Computed values

[HSE06] CaHgO2 (R-3m), +4.5% [11-20] uniaxial strain: theoretical minimum direct energy gap = 4.276 eV, E(ε) − E(0) = 7.621 meV/atom, axial stress under uniaxial loading (tensile positive) = 3.208 GPa
[r2SCAN+rVV10] CdZn3STe3 (R3m): theoretical minimum direct energy gap = 1.328 eV
[PBEsol] Sr2HfS4 (I4/mmm): theoretical minimum direct energy gap = 0.713 eV
[PBE0] Rb4H4TeS3 (Cm): theoretical minimum direct energy gap = 3.047 eV
[r²SCAN] Mg2SeTe (P4/mmm), +3.38% [100]/[001] shear strain: theoretical minimum direct energy gap = 1.363 eV
[vdW-DF2] Ba3Lu2S6 (I4/mmm): theoretical minimum direct energy gap = 1.577 eV
[HSE06@PBE] cesium hexachloropalladate (Fm-3m): theoretical minimum direct energy gap = 2.667 eV
[HSE06] scheelite scandium orthovanadate: theoretical minimum direct energy gap = 3.979 eV; vs observed: ScVO4 (I41/amd): optical gap 3.49 eV (77 K, lowest band of the luminescence excitation spectrum)
[GW (G0W0 from LDA)] KLiS (P4/nmm), lattice fixed to that of RbLiS: theoretical minimum direct energy gap = 4.517 eV
[LDA] Al6N5P (P31m): theoretical minimum direct energy gap = 3.186 eV
[LAK] trititanium tetranitride (R-3m), lattice fixed to that of Zr3N4 (remark: doubtful: the gap is so narrow that the bands may be crossed or inverted): theoretical minimum direct energy gap = 0.489 eV
[PBEsol] B4PAsSb2 (Pmm2) (remark: doubtful: the gap is so narrow that the bands may be crossed or inverted): theoretical minimum direct energy gap = 0.180 eV
[DD-r2SCANH] Sn2Ge3S2Te3 (Cm), -1% uniaxial strain along [100]: theoretical minimum direct energy gap = 0.788 eV
[r2SCAN0] K2BaMo2O8 (R-3m), -1% uniaxial strain along [1-100]: theoretical minimum direct energy gap = 7.202 eV
[HSE06] chalcopyrite copper thiogallate, biaxially strained by -0.75% in the (001) plane: theoretical minimum direct energy gap = 2.175 eV, E(ε) − E(0) = 0.645 meV/atom, average in-plane normal stress (+ tensile, − compressive) = -0.739 GPa; vs observed: unstrained CuGaS2 (I-42d): band gap 2.4 eV
[HSE06] CaRhO6I (P312): theoretical minimum direct energy gap = 3.636 eV
[HSE03] xenotime-type scandium(III) phosphate: theoretical minimum direct energy gap = 6.714 eV
[PBEsol0] Sc2S2Te (Immm), ε_biax = +4.5% in the (100) plane, all other strains zero: theoretical minimum direct energy gap = 2.815 eV
[r²SCAN] Pb2Sb2O4BrCl (Amm2), +1.6% [001] uniaxial strain, lateral dimensions fixed: theoretical minimum direct energy gap = 2.419 eV
[M11] tetragonal platinous sulfide: theoretical minimum direct energy gap = 6.724 eV; vs observed: optical gap 0.8 eV (tetragonal, B17, polycrystal)
[DSH] 15R-zinc monosulfide: theoretical minimum direct energy gap = 4.056 eV; vs observed: ZnS (sphalerite, F-43m): band gap 3.6 eV
[HSE06+D3] YFI2 (P63/mmc), +1.5% biaxial strain in the (11-20) plane: theoretical minimum direct energy gap = 3.587 eV, E(ε) − E(0) = 1.305 meV/atom, average in-plane normal stress (+ tensile, − compressive) = 0.552 GPa
[AK13] Ba3Bi2O8 (R-3m): theoretical minimum direct energy gap = 2.179 eV
[HSE06] InGa3BP5 (R3m): theoretical minimum direct energy gap = 0.888 eV, mh* (harmonic average over directions) = 0.289 m0
[PBEsol+U] Sr3VBiO8 (R3m): theoretical minimum direct energy gap = 1.694 eV
[HSE06] GaAl2P3 (C222): theoretical minimum direct energy gap = 2.325 eV
[r²SCAN] Na2HgSe2 (I4/mmm), ε_biax = +1.6% in the (001) plane, all other strains zero: theoretical minimum direct energy gap = 1.846 eV
[HSE06] WO3 (P-421m), +1.5% biaxial strain in the (001) plane, other dimensions held: theoretical minimum direct energy gap = 2.862 eV; vs observed: unstrained WO3 (P21/c): smallest direct gap 3.5 eV (direct optical gap, photoelectrochemical)
[LDA] ZnSiN2 (I-42d), -1.2% biaxial strain in the (001) plane: theoretical minimum direct energy gap = 3.504 eV
[GLLB-SC] ZrAuIn (F-43m): theoretical minimum direct energy gap = 0.720 eV
[evGW@r2SCAN] InY2AlN4 (I-4): theoretical minimum direct energy gap = 3.069 eV
[DD-RSH-CAM+SOC] SrCaWMoO8 (I-4): theoretical minimum direct energy gap = 7.244 eV